Computed values

Formula & Symmetry & System & Theory & Remark & Result & measured \\
\hline
CdZn3S4 & Amm2 & - & r2SCAN+D3(BJ) & - & volume per atom 20.6 A^3/atom & - \\
CdSnS$_{2}$ & P4/mmm, #123 & - & DFT (PBEsol) & - & formation enthalpy -0.49 eV/atom & - \\
fcc Sn & - & - & LAK & - & volume per atom 29.8 A^3/atom & Sn (I41/amd): volume = 27.05 Å³/atom (diffraction) \\
AgZnCl3 & Cmc21 & - & HSE06+D3(BJ) & - & theoretical band gap 3.91 eV & - \\
Cs$_{2}$AgScBr$_{6}$ & Fm$\bar{3}$m, #225 & - & GW (G₀W₀@r2SCAN) & - & theoretical lowest direct band-gap energy E$_{dir}$ 5.463 eV & - \\
Ag$_{2}$Se & P2$_{1}$2$_{1}$2$_{1}$, #19 & - & r2SCAN meta-GGA & - & volume per atom 20.1 A^3/atom & volume = 19.86 Å³/atom (290 K, diffraction) \\
Mg$_{2}$Pb$_{3}$S$_{3}$Se$_{2}$ & R$\bar{3}$m, #166 & biaxially strained by -2% in the (10$\bar{1}$0) plane & HSE06 hybrid DFT & - & theoretical lowest direct band-gap energy E$_{dir}$ 1.257 eV; E(ε) − E(0) 6.363 meV atom⁻¹; mean in-plane stress (negative in compression) -2.157 GPa & - \\
LaGd2Al3Te6 & P1 & - & r2SCAN meta-GGA & - & G$_{VRH}$ 34.84 GPa; Hill-averaged Young's modulus 85.36 GPa; largest normal-mode wavenumber at the simulation cell's Brillouin-zone center 293.0 cm⁻¹; maximum local spin moment 7.105 μ_B; mixing energy relative to LaAlTe$_{2}$ and GdAlTe$_{2}$ in the Pm structure 4.077 meV atom⁻¹; Poisson's ratio from the Hill-averaged bulk and shear moduli 0.225 & - \\
NbTi2AlB & P4/mmm & - & HSEsol & without LO-TO splitting & highest-frequency Γ mode without LO–TO splitting 765 cm⁻¹ & - \\
BeZnI$_{4}$ & I222, #23 & - & HSE06+D3 & - & volume per atom 38.8 A^3/atom & - \\
ScRh$_{3}$ & P6$_{3}$/mmc, #194 & - & OFR2 & - & volume per atom 14.7 A^3/atom & ScRh3 (Pm-3m): volume = 14.81 Å³/atom (diffraction) \\
cubic double perovskite Ba$_{2}$ZnWO$_{6}$ & - & biaxially strained by +3.6% in the (110) plane & BEEF-vdW & - & E(ε) − E(0) 23.13 meV atom⁻¹; mean in-plane stress (negative in compression) 7.166 GPa & - \\